Benchmark for Ca5Ir19P12 (P-62m)

### Volume
| source | value | notes |
|---|---|---|
| r2SCAN meta-GGA | 15.12 Å³/atom | calculated |
| experiment | 15.05 Å³/atom | diffraction |